We ran r²SCAN on monoclinic Ag7 Cu1 O28 P8 [C2, #5] and found that its shear modulus of elasticity is 34 GPa and its modulus of elasticity in tension is 91 GPa.
Experiment gives RuAl (Pm-3m) a shear modulus of 106 GPa (polycrystal, experimental column of Table 8) and a Young's modulus of 267 GPa. We ran r²SCAN on B2 RuAl [Pm-3m] and found that its shear modulus of elasticity is 116 GPa and its modulus of elasticity in tension is 297 GPa.
When monoclinic Cd3 Se2 Te1 [Cc, #9] is calculated with r²SCAN+rVV10, the shear modulus of elasticity is 14 GPa and the modulus of elasticity in tension is 39 GPa.
We ran r²SCAN on tetragonal Cu2 Hf1 [I4/mmm, #139] and found that its shear modulus of elasticity is 44 GPa and its modulus of elasticity in tension is 119 GPa.